Calculated properties

4H-Ge
functional: DFT-r2SCAN
a: 4.006 angstrom
c-axis lattice parameter: 13.15 angstrom
ρ_calc: 5.280 g cm⁻³
average nearest-neighbour interatomic distance: 2.453 angstrom
measured: a = 3.99, c = 13.107 Å (4-layer polytype, powder X-ray diffraction refinement); Ge (diamond cubic, Fd-3m): density = 5.35 g/cm³ (given as specific gravity)

thortveitite-type Mg2As2O7 (C2/m)
functional: DFT-HSE06
electron effective mass m*: 0.41 m_e

NbCoCu4 (F-43m)
functional: MACE-MPA-0 (machine-learned potential)
cell volume per atom: 13 Å³/atom

Ca2TaO3 (Immm), pressure: 4 GPa
functional: DFT-PBEsol
cell volume per atom: 12 Å³/atom

Ba2CoAuN2 (Pmmm)
functional: DFT-PBEsol
cell volume per atom: 20 Å³/atom

hexaiodobenzene (C6I6)
functional: HSE06+D3
theoretical Eg (direct): 2.153 eV

Pb4ZnSe3Te2 (R-3m)
functional: DFT-HSE06
ρ_calc: 7.931 g cm⁻³
average nearest-neighbour interatomic distance: 3.029 angstrom
a: 4.335 angstrom
c-axis lattice parameter: 53.51 angstrom
mean distance between the zinc site and the 6 closest atoms: 2.833 angstrom

Cd2SnS3 (Immm)
functional: TASK
remark: doubtful: so small a gap may close between the k-points
theoretical band gap: 0.0 eV

InGaAlN3 (P3m1)
functional: SCAN
remark: doubtful
hole effective mass mh* harmonically averaged over directions: 0.449 m_e

K3NaAu2As2 (Pm)
functional: DFT-HSE06
a: 6.092 angstrom
lattice parameter b: 6.145 angstrom
c-axis lattice parameter: 6.297 angstrom
ρ_calc: 4.983 g cm⁻³
average nearest-neighbour interatomic distance: 2.899 angstrom
angle between the a and c axes of the conventional cell: 104.8 degrees

BaSrNiSbO6 (F-43m), ε_biax = +2% in the (001) plane, all other strains zero
functional: SCAN+rVV10
theoretical band gap: 0.0 eV

Sc2TeS (P4/mmm)
functional: DFT-PBEsol
C13: 21.10 GPa
C33: 210.6 GPa
C44: 17.41 GPa
Poisson's ratio νH in the Hill approximation: 0.304
longitudinal acoustic velocity (polycrystalline average): 5.218 km s⁻¹
isotropic aggregate VS: 2.771 km s⁻¹